- NaLiTe [Pnma]: HSE06+D3 theoretical least direct gap 3.62 eV, density 3.96 g/cm³, energy above competing phases -54 meV/atom
- LiLa2FeO6 [R-3]: harmonic phonons (r2SCAN, with PBEsol+U's Born charges) lowest optical phonon at Γ (negative if imaginary) by r2SCAN 55 cm⁻¹, highest phonon at Γ without the LO shift by r2SCAN 701 cm⁻¹, lowest phonon among the waves that double the cell (negative if imaginary) by r2SCAN 52 cm⁻¹, most imaginary phonon (negative, or 0 if there is none) by r2SCAN 0 cm⁻¹, top of the phonon spectrum by r2SCAN 704 cm⁻¹, mean phonon frequency by r2SCAN 336 cm⁻¹
- CaNi2Ge2 [I4/mmm, #139]: r2SCAN formation energy -0.6 eV per atom
- Ir2TiAl [I4/mmm, #139]: r2SCAN net magnetic moment 0.0 μB per atom
- ordered HfGe0.5Si0.5 [Amm2, #38]: r2SCAN density 10.91 g/cm³, energy above competing phases 27 meV/atom, cohesive energy 6.11 eV/atom, states at Fermi level 0.22 per eV per atom
- bismuth diselenide (BiSe2) [C2/m, #12]: r2SCAN+rVV10 net magnetic moment 0.0 μB per atom
- Rb4ZrTe4 [P42/nmc, #137]: HSE06 theoretical least direct gap 3.05 eV, theoretical band gap with spin-orbit coupling 2.94 eV, density 3.67 g/cm³, energy above competing phases -31 meV/atom
- barium borophosphate (BaBPO5) [P3221, #154]: r2SCAN lattice thermal conductivity in its best direction at 300 K by the Boltzmann equation in r2SCAN 4.69 W/(m K)
- CaBi2Te4 [R-3m]: rev-vdW-DF2 volume 34 Å³ per atom
- Pd4Cu3(310) surface [C2/m, #12]: r2SCAN work function 4.9 eV
- ordered Zr0.25Ti0.75SnO3 [I4mm, #107]: HSE06 theoretical band gap with spin-orbit coupling 2.49 eV, density 5.43 g/cm³, energy above competing phases 136 meV/atom
- HfTi2N2(01-15) surface [R-3m, #166]: r2SCAN surface energy 1.8 J/m²
- calcium peroxide (CaO2) [I4/mmm, #139]: r2SCAN theoretical least direct gap 3.70 eV
- Nb4GaC2 [Cmcm, #63]: r2SCAN London penetration depth without defects in r2SCAN, with any correction for spin-orbit coupling 72 nm, coherence length without defects in r2SCAN, with any correction for spin-orbit coupling 492 nm, product of λ and the phonons' mean square energy in r2SCAN, with any correction for spin-orbit coupling 529 meV², logarithmic mean energy of the phonons that couple in r2SCAN, with any correction for spin-orbit coupling 24.2 meV
- Ca3YTi4O12 [Pm, #6]: r2SCAN+rVV10 plasma frequency along a 1.93 eV, plasma frequency along b 2.08 eV, plasma frequency along c 2.10 eV, highest plasma frequency of any direction 2.10 eV
- Rb3Au3Sb2 [R-3m, #166], temperature: 300: Boltzmann equation in PBEsol mean width of the phonons, as a share of their frequency, at 300 K by the Boltzmann equation in PBEsol 34.82 %
- Hf3Sn [Cmcm, #63], spin polarization neglected: r2SCAN density 12.65 g/cm³, cohesive energy 5.84 eV/atom, states at Fermi level 0.659 per eV per atom
- DyAlCO [R-3m, #166]: r2SCAN+rVV10 density 6.81 g/cm³, energy above competing phases 18 meV/atom
- Ca3FeRhO6 [R-3c, #167]: HSE06, on the structure from r2SCAN, of the electrons alone, at long wavelengths birefringence 0.380, refractive index 2.144
- CaIn2Bi [P4/mmm, #123]: Meep, on r2SCAN+rVV10 wire-grid extinction ratio at 193 nm 7.0 dB, wire-grid transmittance at 193 nm 26 %
- Hf4N3 [C2/m, #12]: r2SCAN, from the Fermi surface mean plasma frequency 4.08 eV
- ZnBeSe2(110) surface [I-42d, #122]: r2SCAN surface energy 0.5 J/m²
- NaAl2Ge2 [P63/mmc, #194]: r2SCAN formation energy -0.1 eV per atom
- NbVO5 [Cc, #9]: r2SCAN bulk modulus 43 GPa
- Ruddlesden–Popper Ba3Zr2O7: HSE06 theoretical band gap 4.7 eV
- PbY2Te4(100) surface [C2/m, #12]: r2SCAN+rVV10 surface energy 0.3 J/m²
- Li2HfAs2 [P-3m1, #164]: r2SCAN+rVV10 bulk modulus 65 GPa
- cadmium phosphorus triselenide (Cd2P2Se6) [R-3, #148]: r2SCAN+rVV10 net magnetic moment 0.0 μB per atom
- Fe6AlGe [P4/mmm], (312) surface: r2SCAN work function 4.2 eV
- alpha-cristobalite silicon dioxide [P41212, #92]: HSE06 theoretical least direct gap 7.63 eV [observed: SiO2 (P42/mnm): optical gap 8.75 eV (single crystal, 290 K, optical absorption threshold)]
- Hf2CBi [P63/mmc]: r2SCAN formation energy -0.7 eV per atom
- CsNbN2 [Fd-3m, #227]: r2SCAN volume 22 Å³ per atom